Calculated properties

Formula  Space group  Case  Method  Remark  Result  experimental value
tetragonal Mg-Sc-Au compound Mg2Sc2Au  I4/mmm, tetragonal  -  PET-OMat-S (machine-learned potential)  -  lowest optical-branch frequency at the BZ center (negative for an imaginary mode) 78.37 cm-1  -
monoclinic AuCsTeSe2  C2/c, monoclinic  -  DFT-PBEsol  -  formation energy -0.46 eV/atom  -
MgIn2S4  R-3m  -  PET-OMat-S+D3(BJ) (machine-learned potential)  -  lowest optical-branch frequency at the BZ center (negative for an imaginary mode) 30.49 cm-1  -
orthorhombic V-Pt-Ga compound VPtGa  Cmcm, orthorhombic  -4.5% uniaxial strain along [010]  HSE12s  -  calculated band gap 0.00 eV  -
orthorhombic GaIn2P2As  Immm, orthorhombic  -  DFT-PBEsol  -  lowest optical-branch frequency at the BZ center (negative for an imaginary mode) 68.45 cm-1; reflectivity at 589 nm 59.47 %; RI at 589 nm 5.004; extinction coefficient at 589 nm 3.653; RI at 193 nm 1.132; extinction coefficient at 193 nm 2.329  -
Cu2Sb-type manganese aluminum germanide  P4/nmm, tetragonal  -2.25% biaxial strain in the (001) plane  PBEsol+SOC  -  magnetization M 0.63 μB/atom  unstrained MnAlGe (Cu2Sb type, P4/nmm): saturation moment per atom 0.567 μB (spontaneous moment)
Z-phase CrNbN  -  +1% uniaxial strain along [110]  MACE-MPA-0 (machine-learned potential)  -  mean atomic volume 11.4 Å^3/atom  unstrained CrNbN (P4/nmm): volume 11.36 Å³/atom (diffraction)
B1 chromium monocarbide  -  -3% biaxial strain in the (001) plane  DFT (r2SCAN)  doubtful  mean atomic volume 8.6 Å^3/atom  -